Simulation summary

formula	symmetry	system	theory	bulk modulus [GPa]	experiment
ordered Hf0.5Ti0.5WSi2	Pmm2	-	SevenNet-0 (machine-learned potential)	196	-
Cu3SSe2	Cmcm	-	DFT-PBE	71	-
Fe2N3	P-3m1	-	DFT-PBEsol	243	-
ordered In0.5Al0.5Sb	R3m	-	DFT-PBE	42	-
zinc-blende gallium nitride	-	-	GFN1-xTB (tight binding)	97	GaN (hexagonal, P63mc): bulk modulus = 210 GPa (Voigt average of measured single-crystal stiffnesses)
CdTiN2	R-3m	-	PET-OMat-S (machine-learned potential)	184	-
SiC	Imm2	-	PET-OMat-S (machine-learned potential)	190	SiC (β, F-43m): bulk modulus = 220 GPa
strontium hexaboride	Pm-3m	-	DFT-r2SCAN	153	-
gold(I) iodide	P42/ncm	-	DFT (LDA)	24	bulk modulus = 18.1 GPa (295 K, synchrotron powder XRD in a diamond-anvil cell to 3.3 GPa)
LaCuTi2O6	P4/mmm	-	MACE-MPA-0 (machine-learned potential)	203	-
Sn3Si4Ge7	R3m	-	PET-MAD-S 1.6 (machine-learned potential)	64	-
Y4Se3	R-3m	-	DFT-r2SCAN	71	-
TiSiC2	P3m1	-	DFT-PBEsol	192	-
PNbO4	Cmcm	-	r2SCAN+D3(BJ)-ATM	149	-
Pb3SiSe	P3m1	-	DFT-PBE	20	-
B2 ruthenium aluminide	Pm-3m	-	DFT-PBEsol	222	bulk modulus = 208 GPa
W4S3Se4Te	Cm	-	PET-OMAD-S+D3(BJ) (machine-learned potential)	74	-
Mn2Rh2SbPb3	Pm	-	MACE-MPA-0 (machine-learned potential)	66	-
Ni2ZnSi	Fm-3m	in the unit cell of Ni2ZnGe	DFT-PBEsol	152	-
KLaHfO4	P4/nmm	-	MACE-MPA-0 (machine-learned potential)	78	-
rock-salt scandium antimonide	Fm-3m	-	DFT-r2SCAN	71	bulk modulus = 58 GPa
YGa2AlO6	Cm	-	SevenNet-0 (machine-learned potential)	138	-
ordered Ta0.5Nb0.5W	C2/m	ordered, space group C2/m, 67% unlike pairs	PET-OMAD-S (machine-learned potential)	224	-
Ce2CoO4	I4/mmm	-	MACE-MPA-0 (machine-learned potential)	136	-